Task: estimate the PBE result for GeSi2N4 (space group P2_1/m, no. 11) (-0.5% biaxial strain in the (100) plane).
Answer: volume 11 Å3/atom

Task: estimate the SevenNet-0 (machine-learned potential) result for Tl4AsF (space group R-3m, no. 166) (+2% uniaxial strain along [11-20]).
Answer: volume 29 Å3/atom

Q: What does PBEsol give for NiFeSe2 (space group P-3m1, no. 164)?
A: The volume is 14 Å3/atom.

Task: estimate the r²SCAN result for Mg2STe (space group P3m1, no. 156).
Answer: volume 28 Å3/atom

Task: estimate the MACE-MPA-0 (machine-learned potential) result for SnGe2O6 (space group C2, no. 5) (C2 order with 67% unlike pairs).
Answer: volume 16 Å3/atom

Q: What does PBE give for TiO2 (space group P3_121, no. 152)?
A: The volume is 20 Å3/atom.
When TiO2 (P42/mnm) is measured, the volume is 10.39 Å³/atom (diffraction).

Q: What does PBEsol give for Cd5S4Te (space group R3m, no. 160)?
A: The volume is 27 Å3/atom.

Task: estimate the PBEsol result for L10 NiFe.
Answer: volume 11 Å3/atom
In the lab, it shows a volume of 11.49 Å³/atom (diffraction).